{"compound": "orthorhombic Cr5MnCo6", "space_group": "Cmmm", "method": "r2SCAN + SOC", "orbital moments (spins along a, Mn) [μB]": 0.013, "orbital moments (spins along c, Mn) [μB]": 0.013}
{"compound": "tetragonal Sr2CuGaO3S", "space_group": "P4/nmm", "method": "GW (G0W0@r2SCAN)", "calculated least direct gap [eV]": 2.47, "calculated band gap with spin-orbit coupling [eV]": 2.45, "calculated least direct gap with spin-orbit coupling [eV]": 2.45, "experimental value": "band gap = 2.43 eV (powder, diffuse reflectance)"}